First-principles data

* Y9C4OI8 (Pmmn, #59): r2SCAN+rVV10 net transport spin polarization along the majority-spin direction 0.0 %, RMS Fermi velocity v_F,rms 2.53 10⁵ m/s, ω_p,min over all directions 0.20 eV, product of bulk resistivity and electron mean free path 92.8 10⁻¹⁶ Ω m², ρλ figure of merit along the optimum axis 41.6 10⁻¹⁶ Ω m², largest principal value of ω_p 1.95 eV
* ZnAg2TeI2 (Pmn2_1, #31): DD-RSH-CAM with spin-orbit coupling calculated band-gap energy 2.81 eV
* BTON (Ima2, #46): DFT (r2SCAN) magnetization M 0.00 μB/atom
* AlRh2Mg (Fm-3m, #225): DFT (r2SCAN) electrical resistivity at 300 K 2.8 micro-ohm cm
* rhombohedral boron nitride: optB86b-vdW D_calc 2.32 g/cm³ [measured: density 2.25 g/cm³ (rhombohedral)]
* Ge3P2 (Imma): DFT (r2SCAN) volume 24.9 Å³/atom
* PtNa2 (I4/mcm, #140): PBEsol, harmonic softest optical mode frequency at q = 0 in GGA-PBEsol (negative if unstable) 9 cm-1, GGA-PBEsol frequency of the top Gamma-point phonon excluding the LO shift 206 cm-1, lowest cell-doubling zone-boundary phonon frequency from PBEsol (imaginary frequencies given as negative) -23 cm-1, PBEsol frequency of the most unstable phonon mode (negative, or 0 if no mode is unstable) -23 cm-1, upper edge of the PBEsol phonon spectrum 218 cm-1
* In2O3 (Pbcn): DFT (r2SCAN) volume 12.3 Å³/atom [measured: In2O3 (R-3c): volume 12.61 Å³/atom (diffraction)]
* ZnCu2Cl4 (I-42m, #121): DD-r2SCANH with spin-orbit coupling calculated band-gap energy 4.31 eV
* Be2PdS3 (P-4m2): DFT (r2SCAN) D_calc 3.85 g/cm³, ΔE vs. competing phases 12 meV atom⁻¹, cohesive energy of the solid 4.39 eV/atom
* Bi3O2SCl3 (P4mm, #99), gap: HSE06, wavelength: 589, thickness: 500: an independent-particle absorption spectrum (r2SCAN+rVV10, shifted to HSE06's gap) calculated absorption onset relative to the band gap 0.00 eV, variation of the optical absorption onset with polarisation 1.37 eV, linear absorption coefficient at a wavelength of 589 nm 16.46 per μm, photovoltaic efficiency limit for an absorber thickness of 500 nm 31.1 %, refractive index at 589 nm 3.41, birefringence (λ = 589 nm) 1.364
* Tl3SbS3 (R3m, #160): r2SCAN+rVV10 (remark: without LO-TO splitting) highest-frequency Γ mode without LO–TO splitting 322 cm-1 [measured: highest zone-centre phonon 326 cm⁻¹ (powder, 77 K, infrared absorption)]
* Sn2AgLiTe3 (R3m, #160), gap: HSE06, wavelength: 589, thickness: 500: r2SCAN+rVV10 with independent particles and HSE06's gap, where absorption reaches 1 per μm E(α = 1 μm⁻¹) 1.05 eV
* Cu5Li9Si5 (I-4, #82), wavelength: 532, thickness: 10: DFT (PBEsol) difference in reflectivity between polarization directions at a wavelength of 532 nm 1 points
* Nb4PdSn2Si (I4/mcm): r2SCAN, from the Fermi surface direction-averaged plasma frequency 1.91 eV
* zirconium cobalt trihydride (Cmcm, #63), element: H: a learned potential, harmonic, on a structure that the potential relaxed and DFT didn't minimum optical mode frequency at Γ from a machine-learning force field (MLFF, imaginary modes negative) 147 cm-1, maximum phonon frequency at Γ from a machine-learned interatomic potential (no NAC) 1493 cm-1, lowest cell-doubling zone-boundary phonon frequency (MLIP, imaginary modes shown as negative) 90 cm-1, largest imaginary phonon frequency from a machine-learning potential (given as negative, 0 if none) 0 cm-1, phonon ω_max (MLIP) 1502 cm-1, MLIP-predicted mean phonon wavenumber 757 cm-1
* BaNb2O5 (Cmmm): r2SCAN, for the best-conducting or the mean polarisation lowest plasmon energy (best-conducting or mean polarization) 2.63 eV
* Be5Pd (F-43m, #216), wavelength: 633, thickness: 10: r2SCAN, for the best-conducting or the mean polarisation (remark: above a zero of ε1 at 0.57 eV that is too damped to count) lowest plasmon energy (best-conducting or mean polarization) 19.39 eV
* ZnBa2F6 (I4/m, #87): hybrid DFT (HSE06) calculated direct band gap 7.65 eV, D_calc 5.17 g/cm³
* SmLiSe2 (P3m1, #156): DFT (r2SCAN) (remark: 4f levels left out) calculated direct band gap 2.99 eV
* SnAg7 (P-6m2, #187): DFT (r2SCAN) calculated band-gap energy 0.00 eV
* CuAsTe (P2_1/m, #11): rev-vdW-DF2 D_calc 6.53 g/cm³, Fermi-level density of states 0.281 per eV per atom
* PtCaGe (Pnma, #62), pH: 7: a Pourbaix diagram (r2SCAN, with tabulated energies of ions and oxides) energy above the Pourbaix hull at pH = 7 and E = 1.23 V 3.72 eV/atom, fraction of non-O, non-H atoms dissolved or released as gas at pH 7 and 1.23 V 67 %, volume of oxygen-bearing solid decomposition products relative to the original volume at 1.23 V and pH 7 0.5
* Mg2ThC2 (P-3m1, #164): r2SCAN+rVV10 E_f -0.11 eV/atom
* NaCaSb (Pnma): evGW0 calculated band-gap energy 2.37 eV
* CuLuPbS3 (Cmcm, #63): r2SCAN, averaged at 300 K direction-averaged hole mass 1.795 m_0
* lithium metaborate (I-42d, #122), gap: HSE06, wavelength: 589, thickness: 500: r2SCAN with independent particles and HSE06's gap, at long wavelengths n(0) (IPA) 1.65, IPA birefringence Δn(0) in the static limit 0.009
* CsLu2F7 (Cmmm): hybrid DFT (HSE06) calculated direct band gap 8.81 eV
* CaCuGa (Pnma): r2SCAN+rVV10 photon-energy span of the hyperbolic band 0.00 eV, C* 2, lightness in CIE L*a*b* colour space 81, red–green coordinate a* -2, yellowness (b*) 0.00, minimum principal-axis plasma energy ħω_p,min 3.55 eV
* Bi2InAlSe6 (Pm): optB86b-vdW volume 26.3 Å³/atom
* Au8Li (I4/mmm, #139): DFT (r2SCAN) E_f -0.17 eV/atom
* RbNa2Nb3O9 (P3c1): r2SCAN+rVV10 calculated band-gap energy 2.94 eV